Compound  Space group  Case  measured  Theory  Remark  Result
Pb2HfTiS6  Pmm2  at 6 GPa  -  r²SCAN  -  theoretical direct gap E_g,dir 0.820 eV
NbZrHf2N4  Cmmm  -3% axial strain in the [001] direction  -  GGA-PBEsol  -  density of states within about 0.2 eV of the Fermi energy 0.343 states/eV per atom; E(ε) − E(0) 12.09 meV per atom; uniaxial stress (tension positive) -11.65 GPa
ReMo3S8  Pm  -  -  rSCAN  -  density of states within about 0.4 eV of the Fermi energy 0.229 states/eV per atom
Al3TaLaBa3O12  Amm2  -  -  GGA-PBEsol  -  atomic volume 12.1 Å^3/atom
TaHfC2  R-3m  -  -  GGA-PBEsol  doubtful  c 15.69 Å
GeSi9  R3m  -  -  PET-OMat-S (machine-learned potential)  -  elastic modulus C44 52.89 GPa; Poisson's ratio from the Hill-averaged bulk and shear moduli 0.216; estimated Vickers hardness (empirical correlation) 8.896 GPa; speed of sound (longitudinal, polycrystalline) 7.894 km/s; transverse acoustic velocity v_T in polycrystalline form 4.751 km/s; θ_D from the mean sound velocity 569.7 K
Cr2F5  C2/c  ferromagnetic (110) planes stacked antiferromagnetically  Cr2F5 (C2/c): ordered moment 2.66 μB (for Cr, 2 K, neutron powder diffraction)  vdW-DF2  -  highest spin moment of any atom 3.673 μ_B; energy referenced to the state obtained from a ferromagnetic (FM) initial guess -0.69 meV per Cr atom
VAuRb2F8  Immm  -  -  r²SCAN  -  magnetization M 0.17 μ_B/atom
SnMn3C  R-3m  -  -  GGA-PBE  -  E_f -0.08 eV/atom
LiCo2O3  C2/c  -  -  GGA-PBEsol  -  E_f -1.18 eV/atom
GaInSb2  P3m1  -  -  PET-OMat-S (machine-learned potential)  -  elastic modulus C44 17.63 GPa; Poisson's ratio from the Hill-averaged bulk and shear moduli 0.273; estimated Vickers hardness (empirical correlation) 3.146 GPa; speed of sound (longitudinal, polycrystalline) 3.538 km/s; transverse acoustic velocity v_T in polycrystalline form 1.978 km/s; θ_D from the mean sound velocity 203.6 K
Al2GaBN4  P3m1  -  -  GGA-PBE  -  m_e* 0.31 mₑ
In2CS  R3m  -  -  GGA-PBEsol  -  atomic volume 20.6 Å^3/atom
Ti2HfSr3O9  P4/mmm  -  -  revTPSS  -  theoretical electronic band gap 1.91 eV
39R-SiC  -  -  SiC (4H, P63mc): band gap 3.26 eV (300 K)  PBE+D3(BJ)  -  theoretical electronic band gap 1.84 eV
InCd2P  Cmcm  -  -  GGA-PBE  -  E_f 0.07 eV/atom
PtPdSi2  P21/m  -1.5% strain along [010], no Poisson relaxation  -  GGA-PBEsol  -  theoretical electronic band gap 0.00 eV
Zn2Cd2Se2TeS  P3m1  -  -  PET-MAD-S 1.6+D3(BJ) (machine-learned potential)  -  atomic volume 25.9 Å^3/atom
Al3As2Sb  Cm  -  -  SevenNet-l3i5 (machine-learned potential)  -  atomic volume 26.1 Å^3/atom
chalcopyrite AlAgSe2  -  -  -  MACE-MPA-0 (machine-learned potential)  without LO-TO splitting  highest optical phonon frequency at Γ 343 cm-1
SnO  -  2D sheet  -  GGA-PBE  doubtful  harmonic mean of the directional hole effective masses 5.474 mₑ
Cr2SSe  P4mm  -  -  DFT-LDA  -  E_f -0.46 eV/atom
Zn5MgO6  P3m1  -  -  DFT-LDA  -  theoretical direct gap E_g,dir 1.059 eV
Na2Sb2O3S3  R3  -  -  r²SCAN  -  density of states within about 0.2 eV of the Fermi energy 0.134 states/eV per atom